{"compound": "CmCr2Si2C", "space_group": "P4/mmm", "method": "r²SCAN", "largest atomic moment [μB]": 6.58, "magnetisation [T]": 1.39, "size of the spin polarisation at Fermi level [%]": 8, "lead of parallel spins over the best other order [meV per magnetic atom]": 9}
{"compound": "Nb2O9V4", "space_group": "P3_1", "method": "r²SCAN", "gain of a non-collinear order over the lowest collinear one [meV per magnetic atom]": 7.5, "gain of a non-collinear order with the crystal held [meV per magnetic atom]": 3.6, "gain of a non-coplanar order over the lowest flat or collinear one [meV per magnetic atom]": 0.0, "gain of the lowest order found, collinear or not, over the try's own [meV per magnetic atom]": 7.5, "angle between the nearest spins that lie on no one line [°]": 169, "net moment per magnetic atom with spins free to turn [μB]": 0.00}
{"compound": "Ag2CoS3Zn", "space_group": "P1", "method": "r2SCAN+rVV10", "remark": "the magnetic order is undecided", "largest atomic moment [μB]": 1.14, "magnetisation [T]": 0.09, "size of the spin polarisation at Fermi level [%]": 49, "lead of parallel spins over the best other order [meV per magnetic atom]": 0.0}
{"compound": "VCoB4", "space_group": "P2/m", "method": "r²SCAN", "density [g/cm³]": 5.58, "energy above competing phases [meV/atom]": 89, "cohesive energy [eV/atom]": 6.10, "states at Fermi level [per eV per atom]": 0.31}
{"compound": "CaCu2O2", "space_group": "I4_1/amd", "method": "r²SCAN", "shear modulus [GPa]": 31, "Young's modulus [GPa]": 83}
{"compound": "Ca2Os2O7", "space_group": "Fd-3m", "experimental value": "Ca2Os2O7 (Imma): volume = 12.22 Å³/atom (diffraction)", "method": "HSE", "volume [Å³ per atom]": 12.2}
{"compound": "Si3O6Br", "space_group": "C2/m", "method": "HSE", "computed least direct gap [eV]": 2.95, "computed band gap with spin-orbit coupling [eV]": 2.80}
{"compound": "GaSi2Zr", "space_group": "Pmma", "method": "r²SCAN", "formation energy [eV per atom]": -0.47}